Simulation summary

formula & symmetry & system & theory & remark & result & experiment \\
\hline
L12 Fe3Ga(111) slab & - & film thickness 8.3 Å & WC & - & magnetic moment per atom 1.7 μB per atom & - \\
HfTi2(110) slab & C2/m, no. 12 & film thickness 5.7 Å & DFT-LDA & - & mean distance to the closest neighbouring atom 2.667 Å; z_max − z_min of the slab's atomic positions 4.473 Å; shortest interatomic distance 2.542 Å & - \\
Ge4Si3C & P3m1 & (11-20) surface, 9.5 Å film & PW91 & - & IP 4.7 eV & - \\
Al4P3As & R3m & Te substituting for P (site 4 of 6), 16.7% Te & DFT (PBEsol) & doubtful & net spin magnetic moment per cell 0.462 μB; largest local spin magnetic moment μ_spin 0.037 μB & - \\
RhCo(100) slab & Pmmn, no. 59 & film thickness 7.8 Å & optB88-vdW & - & workfunction 4.4 eV & - \\
hexagonal nickel antimonide(11-20) slab & - & film thickness 7.8 Å & DFT (PBEsol) & - & computed electronic band gap 0.0 eV & - \\
ordered Ga1.5In0.5O3 & P1, no. 1 & - & DFT-LDA & - & volume 11 Å³/atom & - \\
ZrSn3Se8 & P-3m1, no. 164 & - & DFT-LDA & doubtful: it includes the strain energy of another functional's geometry & formation enthalpy -0.5 eV atom⁻¹ & - \\
4H-Cu & P63/mmc & (10-10) surface, 4.5 Å film & DFT-LDA & - & computed electronic band gap 0.0 eV & bulk Cu (Fm-3m): band gap = 0 eV (a metal, no gap) \\
Ag2NiSn(100) slab & P4/nmm, no. 129 & film thickness 6.3 Å & WC & - & D(E) averaged from about 0.2 eV below to about 0.2 eV above EF 0.634 states/eV per atom & - \\
W2MoGeSi5(010) slab & Cm, no. 8 & film thickness 4.6 Å & r2SCAN meta-GGA & - & D(E) averaged from about 0.2 eV below to about 0.2 eV above EF 0.472 states/eV per atom & - \\
ordered Hf0.75Zr0.25O2 & P1, no. 1 & - & DFT (PBEsol) & - & me* 1.84 m_e & - \\
ordered In0.5Al0.5P & - & film, in (11-20) orientation,, slab thickness ca. 8 Å, Miller indices {110} referred to the underlying cubic lattice & r2SCAN meta-GGA & - & IP 5.8 eV & - \\
Ti2Ga(10-10) slab & P63/mmc, no. 194 & film thickness 3.9 Å & vdW-DF-C09 & - & D(E) averaged from about 0.2 eV below to about 0.2 eV above EF 2.053 states/eV per atom & - \\
ordered Ga0.25Al0.75As0.25Sb0.75(11-20) slab & R3m, no. 160 & film thickness 10.8 Å & PET-OMat-S (machine-learned potential) & - & surface energy γ 0.5 J/m² & - \\
Tl3AsSe3 (thallium arsenic selenide) & R3m, no. 160 & Se_As^{0}, 28 atoms per supercell & PBE0 & doubtful & computed largest gap near EF 1.103 eV; net spin magnetic moment per cell 1 μB & undoped Tl3AsSe3 (R3m): band gap = 1.3 eV \\
HfZrSe4 & R-3m & neutral Se vacancy (next to 3 Hf, 3 Se and 1 Zr), 24-atom cell & r2SCAN meta-GGA & - & D(E) averaged from about 0.4 eV below to about 0.4 eV above EF 0.366 states/eV per atom & - \\
ordered Hf0.5Ti0.5S2 & P2/m, no. 10 & 2D sheet, 1-layer-thick film & PBE+D3(BJ) & - & orientationally averaged effective hole mass (harmonic average) 0.188 m_e & - \\
AuInO2 & R-3m, no. 166 & N_O, 7.14% N substitution & optB86b-vdW & - & D(E) averaged from about 0.4 eV below to about 0.4 eV above EF 0.276 states/eV per atom & - \\
In2AlAs2Sb & Imm2, no. 44 & As_Sb^{0}, 30-atom supercell, elemental reference states & DFT (PBE) & - & E_f -0.5 eV & - \\
NbPO5 (niobium oxyphosphate) & P4/nmm, no. 129 & - & r2SCAN meta-GGA & - & compression modulus 110 GPa & - \\
ordered Cd0.5Zn0.5S & R3m, no. 160 & - & WC & - & formation enthalpy -0.7 eV atom⁻¹ & - \\
ordered In0.25Ga0.75Te0.25Se0.75 & P3m1, no. 156 & Bi_Se (site 2 of 3), 8.33% Bi substitution & PBE+D3(BJ) & - & computed gap between the highest occupied and lowest unoccupied levels 0.000 eV & - \\
CdSnS2 & P4/mmm, no. 123 & - & PBE+D3(BJ) & - & formation enthalpy -0.6 eV atom⁻¹ & - \\
orthorhombic germanium monosulfide & Pnma, no. 62 & 2D sheet, 1-layer-thick film & DFT-LDA & doubtful: it relaxed to a cell whose proportions differ from the given one's by over 8% & IP 4.7 eV & GeS (orthorhombic (GeS-type, Pnma)): ionisation energy = 5.7 eV (photoemission) \\
TaWGeSi3 & Amm2, no. 38 & - & DFT (PBEsol) & - & formation enthalpy -0.4 eV atom⁻¹ & - \\
ScIn3Ga2N6 & Cm, no. 8 & - & DFT (PBEsol) & - & volume 14 Å³/atom & - \\
ordered W0.5Mo0.5S1.5Se0.5 & - & 2D sheet & HSE06 hybrid DFT & doubtful & IP 6.3 eV & - \\
ordered Mg0.5Cd0.5Te(11-20) slab & R3m, no. 160 & film thickness 4.6 Å & DFT-LDA & - & conduction band minimum below the vacuum level 3.5 eV & - \\
Mo & Im-3m & (110) surface, 17.9 Å film & r2SCAN+rVV10 & - & D(E) averaged from about 0.2 eV below to about 0.2 eV above EF 0.710 states/eV per atom & - \\
β-germanium nitride(0001) slab & - & film thickness 4.6 Å & DFT (PBEsol) & - & conduction band minimum below the vacuum level 5.8 eV & - \\
ordered In0.8Ga0.2P0.2As0.8 & Imm2, no. 44 & - & DFT (PBEsol) & doubtful & G_VRH 29.26 GPa; modulus of elasticity (Hill average) 75.48 GPa; ν_VRH 0.290; empirically estimated Vickers hardness 4.419 GPa; polycrystalline longitudinal elastic wave velocity vl 4.283 km s⁻¹; shear sound speed (polycrystalline) 2.330 km s⁻¹ & - \\